MS1 run on La3Mg3PdPt2 [P-62m], (0001) biaxial strain, ε = +0.5% finished: average volume per atom = 23.5 Å^3/atom
PET-OMat-S (machine-learned potential) run on GaS2SbSe [Cm] (remark: without LO-TO splitting) finished: maximum zone-center phonon frequency (no LO-TO splitting) = 325 cm^-1
hybrid DFT (HSE06) run on GdLa3O [P4/mmm] finished: average volume per atom = 28.4 Å^3/atom
PBEsol+SOC run on LaTiP2 [R-3m] finished: density of states within about 0.2 eV of the Fermi energy = 0.572 states/eV per atom
PET-MAD-S 1.6+D3(BJ) (machine-learned potential) run on carbon dioxide (CO2) [P42/mnm] (remark: without LO-TO splitting) finished: maximum zone-center phonon frequency (no LO-TO splitting) = 2276 cm^-1 [measured: CO2 (alpha-CO2 (cubic), Pa-3): highest zone-centre phonon = 2344 cm⁻¹ (film, 65 K, infrared transmission spectroscopy)]
PBEsol+D3 run on CuO6Zn5 [P3m1] finished: density of states within about 0.4 eV of the Fermi energy = 0.286 states/eV per atom, spin polarization around the Fermi energy = -22.57 %, largest local magnetic moment (spin contribution) = 0.297 μ_B
r2SCAN+D3(BJ) run on C2H8ClN5O [P-1], at 2 GPa finished: average volume per atom = 8.5 Å^3/atom [measured: C2H8ClN5O (P-1) at ambient pressure: volume = 9.67 Å³/atom (120 K, diffraction)]
PET-MAD-S 1.6 (machine-learned potential) run on BiCu4In3 [C2/c] finished: compression modulus = 78 GPa
WC run on HgSeSi [P3m1], 3 GPa finished: calculated VBM–CBM gap = 0.00 eV
DFT (PBEsol) run on calcium phosphide (Ca3P2) [P63/mmc] finished: average volume per atom = 29.9 Å^3/atom
DD-r2SCANH run on ordered ZnSn0.5Ge0.5N2 [Pmn21], (010) biaxial strain, ε = +1.5% finished: calculated Eg (direct) = 1.836 eV
PET-OMat-S (machine-learned potential) run on C2Ge2Ta3Ti [P3m1] finished: single-crystal elastic constant C44 = 149.9 GPa, ν (Hill average) = 0.265, polycrystalline longitudinal sound velocity = 5.435 km s⁻¹, vt (polycrystal) = 3.074 km s⁻¹, elastic-constant Debye temperature TD = 422.0 K
PET-MAD-S 1.6 (machine-learned potential) run on Y4SeS4 [C2/m] finished: average volume per atom = 24.5 Å^3/atom
SOGGA11 run on Sb2S3 [P21/m] finished: CBM effective mass = 0.19 m_0
MS2 run on iron monostannide (FeSn) [P6/mmm] finished: net magnetization = 0.98 μB per atom
rev-vdW-DF2 run on MgSbSe3 [R-3] finished: average volume per atom = 26.6 Å^3/atom
SCAN+rVV10 run on C12H12O4 [C2/m] finished: average volume per atom = 8.2 Å^3/atom [measured: volume = 9.20 Å³/atom (293 K, diffraction)]
EAM (force field) run on Al4Pt2TiW [Pmm2], (001) biaxial strain, ε = -2% (remark: doubtful: it relaxed to a cell whose proportions differ from the given one's by over 8%) finished: E(ε) − E(0) = 5.132 meV atom⁻¹, mean biaxial stress (tension positive) = -2.517 GPa
DFT (PBEsol) run on Li2Ba2AsBi [Amm2] finished: average volume per atom = 29.3 Å^3/atom
DFT (PBEsol) run on ScTa5 [Cm], 1 GPa finished: density of states within about 0.2 eV of the Fermi energy = 1.099 states/eV per atom
DFT (r2SCAN) run on AlFe2Ti [P4/mmm], (100) biaxial strain, ε = -2.25% (remark: doubtful: the run may have ended in a false, metastable or unconverged electronic or spin state) finished: lowest zone-center optical phonon frequency (negative if imaginary) = -437.1 cm^-1
hybrid DFT (HSE06) run on AlCr5V6 [Immm] (remark: doubtful: it includes the strain energy of another functional's geometry) finished: formation energy from the elements = 0.27 eV per atom
MACE-MPA-0 (machine-learned potential) run on Co2Ni4PdPt [Pmm2] finished: compression modulus = 207 GPa
RPA@r2SCAN run on PbS [I4/mmm] finished: formation energy from the elements = -0.71 eV per atom [measured: PbS (Fm-3m): formation enthalpy = -100.4 kJ/mol, or -0.5203 eV/atom (298 K)]